Simulation summary

Q: What does LAK give for monoclinic Co3Ag2Ir (P2/m)?
A: The DOS within ~0.2 eV of EF is 0.607 states/eV per atom, the degree of spin polarisation around EF is -59.10 % and the largest on-site spin moment is 2.178 μB.

Task: estimate the WC result for orthorhombic iron monoboride (FeB) (Cmcm) (biaxial ε∥ = +1.2%, (001) plane).
Answer: DOS within ~0.2 eV of EF 0.722 states/eV per atom, avg. Fermi velocity vF 2.997 10⁵ m/s, degree of spin polarisation around EF -44.83 % and largest on-site spin moment 1.595 μB
In experiments on unstrained FeB (Pnma), the ordered moment is 1.1 μB (for Fe, 4 K, magnetisation).

Task: estimate the DFT-PBEsol result for tetragonal NiCo3Mn4 (P4/mmm).
Answer: DOS within ~0.2 eV of EF 0.866 states/eV per atom, degree of spin polarisation around EF 59.97 %, G_Hill 103.8 GPa, isotropic Young's modulus in the Voigt–Reuss–Hill (VRH) scheme 266.3 GPa, elastic constant C11 304.4 GPa and elastic constant C12 166.4 GPa

Q: What does SOGGA give for tetragonal PdRb2F5 (P4/mmm) (at p = 7.5 GPa)?
A: The DOS within ~0.2 eV of EF is 0.062 states/eV per atom.

Task: estimate the HSEsol result for monoclinic PtTe5 (P2/m) (shear strain of +3.38% between the [010] and [100] directions).
Answer: DOS within ~0.2 eV of EF 0.140 states/eV per atom, strain energy Es 3.948 meV per atom and shear stress 1.406 GPa

Q: What does DFT-HSE06 give for hexagonal cobalt monoboride (CoB) (P-6m2)?
A: The DOS within ~0.2 eV of EF is 0.170 states/eV per atom and the avg. Fermi velocity vF is 3.373 10⁵ m/s.

Task: estimate the DFT-PBEsol result for kotulskite (palladium monotelluride) (-1.5% strain applied along the [0001] axis).
Answer: DOS within ~0.2 eV of EF 0.509 states/eV per atom, avg. Fermi velocity vF 5.937 10⁵ m/s, strain energy Es 1.790 meV per atom and tension-positive uniaxial stress -1.900 GPa

Q: What does DFT-PBEsol give for hexagonal dihafnium sulfide (Hf2S) (P6_3/mmc) (remark: doubtful)?
A: The DOS within ~0.2 eV of EF is 0.456 states/eV per atom.